Simulation summary

AlY₃O₆ (space group #36) was studied in HSE06 hybrid DFT, where its computed VBM–CBM gap equals 6.08 eV. Ga₂Mn (space group #123) (NSP calculation) was studied in r2SCAN meta-GGA, where its computed VBM–CBM gap equals 0.00 eV. Within HSE06 hybrid DFT, La2WO6 (space group I-42m) is found to have a computed VBM–CBM gap of 5.60 eV. Within r2SCAN meta-GGA, Ag₂AsSe₃ (space group #44) is found to have a computed VBM–CBM gap of 0.00 eV. Within r2SCAN meta-GGA, Ca2Ni6P5 (space group I4/mmm) is found to have a computed VBM–CBM gap of 0.00 eV. Within HSE06 with spin-orbit coupling, Ag₃K₂CsAs₂ (space group #166) is found to have a computed VBM–CBM gap of 1.57 eV. Li₄SeO₅ (space group #15) was studied in HSE06 hybrid DFT, where its computed VBM–CBM gap equals 4.97 eV. Within HSE06 hybrid DFT, Ba2Bi2O2Te3 (space group C2/m) is found to have a computed VBM–CBM gap of 1.70 eV. AgBiSCl2 (space group Cmcm) was studied in r2SCAN+rVV10, where its computed VBM–CBM gap equals 1.31 eV. silicon dicarbodiimide (space group #224) was studied in HSE06 hybrid DFT, where its computed VBM–CBM gap equals 5.57 eV. Within HSE06 hybrid DFT, ordered Sr₀.₇₅Ca₀.₂₅S (space group #65) is found to have a computed VBM–CBM gap of 3.43 eV. Within QSGW, ordered Hg₀.₅Cd₀.₅Se₀.₅S₀.₅ (space group #160) is found to have a computed VBM–CBM gap of 1.15 eV. TlKSiSe₃ (space group #12) was studied in HSE06 hybrid DFT, where its computed VBM–CBM gap equals 2.52 eV. MnCd₂Te₃ (space group #156) was studied in HSE06 hybrid DFT, where its computed VBM–CBM gap equals 1.94 eV. Sr2NiWO6 (space group I4/m) was studied in HSE06 hybrid DFT, where its computed VBM–CBM gap equals 4.31 eV. In experiments on Sr2NiWO6 (I4/m), the band gap is 3.17 eV (powder, diffuse reflectance). Within r2SCAN meta-GGA, In₃CuP₂Te₂ (space group #115) is found to have a computed VBM–CBM gap of 0.27 eV. FeLiGeO₄ (space group #146) was studied in HSE06 hybrid DFT, where its computed VBM–CBM gap equals 4.60 eV. Within HSE06 hybrid DFT, potassium fluorohafnate (space group #225) is found to have a computed VBM–CBM gap of 9.32 eV. Within HSE06 hybrid DFT, Sr₂CN₂Cl₂ (space group #12) is found to have a computed VBM–CBM gap of 5.54 eV. CdCuAgSiSe₄ (space group #82) was studied in HSE06 hybrid DFT, where its computed VBM–CBM gap equals 1.38 eV. yavapaiite-type BaGeP₂O₈ (space group #12) was studied in r2SCAN0, where its computed VBM–CBM gap equals 8.03 eV. Within HSE06 hybrid DFT, LiSbS₂ (space group #15) is found to have a computed VBM–CBM gap of 0.89 eV. Sc7In3N2 (space group I4/mmm) was studied in r2SCAN meta-GGA, where its computed VBM–CBM gap equals 0.00 eV. Within r2SCAN+U, Cu₃SiO₄ (space group #121) is found to have a computed VBM–CBM gap of 0.36 eV.